hafnium oxide (Pmn2$_{1}$), +2.25% shear deformation between [100] and [010] by GW (G₀W₀@LDA) -> theoretical band gap 5.60 eV [expt.: HfO2 (phase not stated): band gap = 5.6 eV (approximate, gate dielectric)]
rhombohedral perovskite lanthanum aluminate by r2SCANh -> theoretical band gap 5.20 eV [expt.: band gap = 5.6 eV (single crystal, optical measurement)]
Pt4Ni6LiAu (I4/mmm) by DFT-r2SCAN -> theoretical band gap 0.00 eV
RbLiZnS$_{2}$ (C2/c) by PBEsol+D3(BJ) -> theoretical band gap 2.62 eV